DFT results

Sr<sub>2</sub>WCO<sub>6</sub> (P-1, No. 2)
functional: vdW-DF3-opt1
average volume per atom: 12.0 A^3/atom

Rh<sub>4</sub>SiP (R-3m, No. 166)
functional: hybrid DFT (HSE06)
average volume per atom: 13.9 A^3/atom

BaSrPt<sub>2</sub>Ge<sub>6</sub> (Amm2, No. 38)
functional: PET-MAD-S 1.6 (machine-learned potential)
average volume per atom: 21.2 A^3/atom

TaNb2N5 (Cmc21)
functional: DFT (PBEsol)
average volume per atom: 12.7 A^3/atom

LaNi<sub>2</sub>Ga<sub>2</sub> (I4/mmm, No. 139)
functional: r²SCAN+rVV10
average volume per atom: 17.4 A^3/atom

germanium tetrafluoride (I-43m, No. 217), at p = 3 GPa
functional: DFT-LDA
average volume per atom: 12.2 A^3/atom
experiment: GeF4 (I-43m) at ambient pressure: volume 16.50 Å³/atom (diffraction)

yttrium hexaboride (Pm-3m, No. 221)
functional: PET-OMat-S (machine-learned potential)
average volume per atom: 9.8 A^3/atom

Ti<sub>3</sub>Pt (Pm-3n, No. 223), +2% (111) biaxial strain
functional: DFT (PBEsol)
average volume per atom: 15.7 A^3/atom
experiment: unstrained Ti3Pt (Pm-3n): volume 15.91 Å³/atom (diffraction)

CdSiPAs (I212121)
functional: r²SCAN+D3(BJ)
average volume per atom: 22.2 A^3/atom

Ta<sub>4</sub>WRu<sub>3</sub> (I4/mmm, No. 139)
functional: r²SCAN-L
average volume per atom: 16.2 A^3/atom

skutterudite iridium triantimonide, -2.4% (111) biaxial strain
functional: PET-MAD-S 1.6 (machine-learned potential)
average volume per atom: 24.6 A^3/atom
experiment: unstrained IrSb3 (Im-3): volume 24.73 Å³/atom (diffraction)

LaRh2Zn3 (P6/mmm)
functional: DFT (r2SCAN)
average volume per atom: 17.5 A^3/atom